DFT results

- Mg<sub>2</sub>(BO<sub>3</sub>)F in Pnma, no. 62: r2SCAN meta-GGA ΔE<sub>f</sub> -3.1 eV atom⁻¹
- NaGaGe<sub>2</sub>O<sub>6</sub> pyroxene: r2SCAN+rVV10 ΔE<sub>f</sub> -2.0 eV atom⁻¹
- Pb7MnGa16Te16Se16 in C2: HSEsol ΔE<sub>f</sub> -0.5 eV atom⁻¹
- Gd-Zn-Bi compound Gd<sub>2</sub>ZnBi<sub>4</sub> in P-4m2, no. 115: r2SCAN+rVV10 ΔE<sub>f</sub> -0.6 eV atom⁻¹
- copper aluminum telluride (CuAl<sub>5</sub>Te<sub>8</sub>) in P-42m, no. 111: HSE06+D3 ΔE<sub>f</sub> -0.5 eV atom⁻¹
- Ba2FeUO6 in Fm-3m: r2SCAN+U ΔE<sub>f</sub> -3.0 eV atom⁻¹
- cobalt copper tin germanide (Co<sub>2</sub>CuSnGe) in P-6m2, no. 187: r2SCAN+rVV10 ΔE<sub>f</sub> 0.1 eV atom⁻¹
- Ba2Cu3VS6 in C2/c: HSE06 hybrid DFT ΔE<sub>f</sub> -1.2 eV atom⁻¹
- BiBO3 in P21/c: r2SCAN+rVV10 ΔE<sub>f</sub> -2.0 eV atom⁻¹
- Ge<sub>2</sub>Te<sub>3</sub> in P-31m, no. 162: r2SCAN+rVV10 ΔE<sub>f</sub> 0.0 eV atom⁻¹
- SrGa2Te2Se2 in Cccm: r2SCAN+rVV10 ΔE<sub>f</sub> -1.0 eV atom⁻¹
- ordered Hf<sub>0.5</sub>Zr<sub>0.5</sub>O<sub>2</sub> in P-4m2, no. 115: r2SCAN meta-GGA ΔE<sub>f</sub> -3.7 eV atom⁻¹
- Sr<sub>2</sub>MgTeO<sub>6</sub> in C2/m, no. 12: r2SCAN meta-GGA ΔE<sub>f</sub> -2.5 eV atom⁻¹
- neodymium iron cobalt silicide (Nd<sub>2</sub>FeCo<sub>17</sub>Si<sub>8</sub>) in Fmmm, no. 69: r2SCAN meta-GGA ΔE<sub>f</sub> -0.4 eV atom⁻¹
- gold indium antimonide (Au<sub>3</sub>InSb<sub>2</sub>) in Cmcm, no. 63: r2SCAN+rVV10 ΔE<sub>f</sub> -0.1 eV atom⁻¹
- Mg-Cu compound MgCu<sub>2</sub> in Fd-3m, no. 227: r2SCAN meta-GGA ΔE<sub>f</sub> -0.1 eV atom⁻¹ [measured: formation enthalpy = -38.09 kJ/mol, or -0.1316 eV/atom (calorimetry)]
- Zn<sub>7</sub>Pd(O<sub>2</sub>)<sub>8</sub> in R-3, no. 148: r2SCAN meta-GGA ΔE<sub>f</sub> -0.8 eV atom⁻¹
- Hf-Mo-Ni compound HfMoNi<sub>6</sub> in P-6m2, no. 187: r2SCAN meta-GGA ΔE<sub>f</sub> -0.2 eV atom⁻¹
- lithium tantalum niobium oxide (Li<sub>8</sub>TaNb<sub>7</sub>O<sub>24</sub>) in R3, no. 146: r2SCAN meta-GGA ΔE<sub>f</sub> -2.8 eV atom⁻¹
- Sc2W3O12 in Pbcn, no spin: r2SCAN meta-GGA ΔE<sub>f</sub> -2.8 eV atom⁻¹ [measured: Sc2W3O12 (Pbcn): formation enthalpy = -4657 kJ/mol, or -2.839 eV/atom]
- manganese chromium oxide (Mn<sub>2</sub>CrO<sub>5</sub>) in P-1, no. 2: HSE06 hybrid DFT ΔE<sub>f</sub> -1.9 eV atom⁻¹
- niobium palladium telluride (Nb<sub>2</sub>PdTe<sub>6</sub>) in C2/m, no. 12: vdW-DF-cx ΔE<sub>f</sub> -0.4 eV atom⁻¹
- CoMoC<sub>2</sub>O<sub>4</sub>N<sub>2</sub>H<sub>8</sub> in P2<sub>1</sub>/c, no. 14: r2SCAN meta-GGA ΔE<sub>f</sub> -0.8 eV atom⁻¹
- MgCu2-type SrAl<sub>2</sub> in Fd-3m, no. 227: r2SCAN meta-GGA ΔE<sub>f</sub> -0.3 eV atom⁻¹